First-principles data

Task: estimate the r²SCAN+rVV10 result for tetragonal intermetallic LiAg (P4/mmm, tetragonal).
Answer: average volume per atom 15.2 A^3/atom
In the lab, LiAg (Pm-3m) shows a volume of 15.90 Å³/atom (diffraction).

Task: estimate the DFT (PBE) result for calcite-type TiBO3 (R-3c).
Answer: average volume per atom 9.6 A^3/atom
Experiment gives it a volume of 9.42 Å³/atom (diffraction).

Q: What does DFT (PBE) give for InCu3O2 (R-3m)?
A: The average volume per atom is 16.4 A^3/atom.

Task: estimate the DFT (PBE) result for AlGaP2 (P-4m2).
Answer: average volume per atom 20.9 A^3/atom